Calculated properties

When unstrained BaTiO3 (R3m) is measured, the volume is 12.84 Å³/atom (diffraction).
Task: estimate the DFT (PBE) result for BTO (BaTiO3) (Pm, no. 6) (+0.5% biaxial strain in the (001) plane).
Answer: volume 13.4 Å³ per atom